DFT results

[optB88-vdW] PbTa2 (I4/mmm, No. 139): volume = 20 Å³ per atom
[SevenNet-0 (machine-learned potential)] CuSrLiCl6 (P312, No. 149): formation energy = -1.4 eV per atom
[SCAN] 4H-Ge, biaxially strained by +3.6% in the (11-20) plane, cell otherwise fixed: energy relative to the unstrained cell = 29.68 meV/atom, mean in-plane stress, positive in tension = 5.466 GPa
[SG4] L12 InPt3 (Pm-3m, No. 221): volume = 16 Å³ per atom; vs measured: volume 15.86 Å³/atom (diffraction)